Simulation summary

tolbachite (CuCl2) by HSEsol => calculated band gap 2.86 eV
Na2CdGe2Se6 (Cc), on the r2SCAN+rVV10 structure by LC-ωPBE => calculated band gap 7.11 eV
Cs3Bi2Br9 (P-3m1) by HSEsol => calculated band gap 3.13 eV [lab value: optical gap 2.62 eV (powder, absorption edge)]
PbCl2-type BaBr2, r2SCAN+rVV10 optimized structure by G₀W₀@r2SCAN => calculated band gap 6.78 eV
tetragonal KHF2 by HSE06+D3 => calculated band gap 9.43 eV
RbCuZrS3 (Cmcm, orthorhombic), using the r²SCAN-relaxed structure by r2SCANh => calculated band gap 1.44 eV [lab value: band gap 1.44 eV (diffuse reflectance)]
cubic pyrochlore Cd2Re2O7 by DFT-HSE06 => calculated band gap 0.00 eV [lab value: band gap 0 eV (pyrochlore, a metal, no gap)]
RbInS2 (C2/c, monoclinic) by PBE+D3 => calculated band gap 2.20 eV
Ba2HgS5 (Pnma, orthorhombic) by revPBE+D3 => calculated band gap 1.68 eV
Li2In2GeSe6 (Cc), on the r2SCAN+rVV10 structure by B3LYP => calculated band gap 2.52 eV [lab value: band gap 2.3 eV (powder)]
orthorhombic SrPbO3 (Pnma) by HSE06+D3 => calculated band gap 1.56 eV [lab value: band gap 1.76 eV (optical)]
bismuthinite (Bi2S3) (Pnma, orthorhombic) by PBE0 => calculated band gap 2.74 eV [lab value: band gap 1.25 eV (orthorhombic)]